compound	symmetry	system	theory	remark	result	measured
Fe3Ge	Pm-3m	-	r²SCAN+SOC	-	electronic DOS in a window of about ±0.2 eV centered on the Fermi energy 0.384 states/eV per atom; highest spin moment of any atom 2.712 Bohr magnetons; largest single-atom μ_orb (magnitude) 0.054 Bohr magnetons	ordered moment 2.2 μB (for Fe, by magnetisation measurements)
Sn3MoSe2Te6	P3m1	-	r²SCAN+rVV10	-	enthalpy of formation -0.05 eV atom⁻¹	-
Ni₄PdCo	C2/m, no. 12	-	HSE06 hybrid DFT	doubtful: the cells may be in different spin or electronic states, so their differences needn't come from the stated change	electronic DOS in a window of about ±0.2 eV centered on the Fermi energy 0.315 states/eV per atom; spin polarisation near the Fermi level -30.74 %; highest spin moment of any atom 2.105 Bohr magnetons	-
Al₄Ga₃PdCa₂	P4̄m2, no. 115	-	DFT (PBEsol)	without LO-TO splitting	maximum zone-center phonon frequency (no LO-TO splitting) 347 cm⁻¹	-
Sn₃Cl₂Br₄	P3̄m1, no. 164	-	TASK	-	energy at which optical absorption first reaches 10 per micrometre 4.211 eV; R at 589 nm 13.84 %; 589 nm refractive index 2.185; extinction coefficient at 589 nm 0.000; 193 nm refractive index 2.040; extinction coefficient at 193 nm 1.565	-
ordered ZnSe₀.₈Te₀.₂	R3m, no. 160	-	BEEF-vdW	-	directionally averaged hole effective mass (harmonic mean) 0.273 m₀	-
WPbBa₂O₆	C2/m, no. 12	-	DFT-LDA	-	calculated lowest direct band-gap energy E_dir 1.930 eV	-
SnNiCu₂	R3m, no. 160	at 2.5 GPa	DFT (PBEsol)	-	a 4.202 Å; cell length c 20.61 Å; crystal density 9.626 g/cm^3; mean nearest-neighbour distance 2.539 Å	-
Rh₇Si	Fm3̄m, no. 225	-	GFN1-xTB (tight binding)	-	volume 14.1 Å3/atom	-
Sn₂Mn	I4/mmm, no. 139	-	HSE06 hybrid DFT	not the ground state; doubtful: it relaxed to a cell whose proportions differ from the given one's by over 8%	elastic modulus C44 -32.61 GPa; highest spin moment of any atom 4.481 Bohr magnetons	Sn2Mn (tetragonal, I4/mcm): ordered moment 2.33 μB (for Mn, 4.2 K)
CoAl4Cu3	P3m1	-	DFT (PBEsol)	-	volume 13.1 Å3/atom	-
BaCo4O7	P63/m	-	HSE06 hybrid DFT	not the ground state	highest spin moment of any atom 3.045 Bohr magnetons	-